crystal; space group; case; observed; functional; remark; result
TiIrO₄; Cmmm; -; -; SCAN; -; "largest atomic moment 0.26 μB; magnetisation 0.00 T; size of the spin polarisation at Fermi level 0.00 %; lead of parallel spins over the best other order -11 meV per magnetic atom"
Li₂WO₄·H₂O; Pna2₁; -; -; r²SCAN; -; bulk modulus 28 GPa
HfS₃; P2₁/m; -; -; DD-RSH-CAM with spin-orbit coupling; -; computed excess of the least direct gap over the band gap by DD-RSH-CAM 0.04 eV
Cu₆Be₁₇Ga; R3m; -; -; r²SCAN; -; volume 9 Å³ per atom
Sr₇LaMn₈Se₈O₄₈; P1; -; -; r2SCAN+U; -; bulk modulus 121 GPa
Ni3Pd2Ag; P-1; (001) surface; -; r²SCAN; -; surface energy 1.2 J/m²
Li10ZnGeSi4Te4Se12; C2; -; -; derived from HSE06, and from the study of doping limits (r2SCAN+rVV10, against HSE06's band edges); -; span between the two doping limits 0.48 eV
RuNb₈O₉; Pmmm; NSP calculation; -; r²SCAN; -; volume 12 Å³ per atom
tetragonal Sr₂MgMoO₆(100) surface; -; -; -; r²SCAN; -; surface energy 1.2 J/m²
Mn₂Cr₅SbO₁₂(011̄2) surface; P3̄m1; -; -; r²SCAN; may be polar; surface energy 1.5 J/m²
La₃CS₂(110) surface; I4/mmm; -; -; r2SCAN+rVV10; -; surface energy 0.7 J/m²
ThNF; Pnma; -; ThNF (R-3m): band gap = 3.0 eV (approximate experimental value); HSE; -; computed band gap 4.5 eV